{"formula": "ordered PtS0.75Se1.25", "case": "ultrathin sheet", "xc": "hybrid DFT (HSE06)", "calculated largest gap near EF [eV]": 2.107, "calculated E_gap (HOMO-LUMO) [eV]": 2.107}
{"formula": "NiSnSb2", "sg": "P3m1, No. 156", "case": "(11-20) facet, t_film = 4.1 Å", "xc": "mBEEF", "work function φ [eV]": 4.81}
{"formula": "ZnSiO3", "sg": "Pnma", "xc": "DFT (r2SCAN)", "effective mass of electrons [m₀]": 0.34}
{"formula": "BaZrN2", "sg": "P4/nmm", "case": "(100) surface, 10.3 Å film", "xc": "HSE12s", "calculated lowest direct bandgap [eV]": 1.975, "expt.": "bulk BaZrN2 (P4/nmm): smallest direct gap 1.99 eV (298 K, diffuse reflectance)"}